Crystal & Symmetry & Case & expt. & Theory & Remark & Result \\
\hline
wurtzite MgTe & P63mc & at 3 GPa & MgTe (P63mc) at ambient pressure: volume 32.42 Å³/atom (diffraction) & MACE-MPA-0 (machine-learned potential) & - & volume per atom 32 Å³/atom \\
Ti3SiO8 & P2/m & -1.2% biaxial strain in the (001) plane & - & DFT-PBEsol & doubtful & CBM effective mass 0.96 m₀ \\